When α-Ga2O3 in R-3c (-3.6% biaxial strain in the (10-10) plane, other dimensions held) is calculated with r2SCAN+D3(BJ)-ATM, the calculated E$_g$ is 4.3 eV. Experiment gives unstrained Ga2O3 (α, corundum, R-3c) a band gap of 5.1 eV.
When monoclinic NbBiBa$_2$O$_6$ in C2/m (+1.6% strain along [001], no Poisson relaxation) is calculated with GGA-PBEsol (remark: without LO-TO splitting), the highest-frequency Γ mode without LO–TO splitting is 722 1/cm.
When Ti4C in Pm-3m is calculated with PBEsol+DMFT, the calculated E$_g$ is 0.0 eV.
We ran HSE on trigonal AlRbSbH in P3m1 and found that its max. Γ phonon freq. (computed cell) is 1626 1/cm.
When hexagonal CuRbSe in P6$_3$/mmc (in the KCuSe lattice) is calculated with HSE, the average nearest-neighbour interatomic distance is 2.762 Å and the average nearest-neighbor distance at the 12-coordinate Rb site is 3.434 Å.
When rhombohedral Al$_4$GaN$_2$As$_3$ in R3m (-0.75% (0001) biaxial strain) is calculated with GGA-PBEsol, the density of states N(E) averaged over approximately E$_F$ ± 0.2 eV is 0.088 states/eV per atom, the energy relative to the unstrained structure is 1.117 meV per atom and the ⟨σ$_∥$⟩ (tension positive) is -1.312 GPa.
We ran r²SCAN on orthorhombic Mg$_2$PN$_3$ in Cmc2$_1$ (under uniaxial strain of -1% in the [001] direction) and found that its unit-cell parameter a is 9.744 Å, its lattice parameter b is 5.671 Å, its cell length c is 4.660 Å, its ρ is 3.136 g/cm^3, its average nearest-neighbour interatomic distance is 1.781 Å and its minimum first-shell distance around P is 1.619 Å. Experimentally, Mg2PN3 (Cmc21) has a = 9.705 Å (powder X-ray diffraction, on the paper's own axes).
When SrPdF6 in Fm-3m is calculated with GGA-PBEsol (remark: without LO-TO splitting), the highest-frequency Γ mode without LO–TO splitting is 610 1/cm.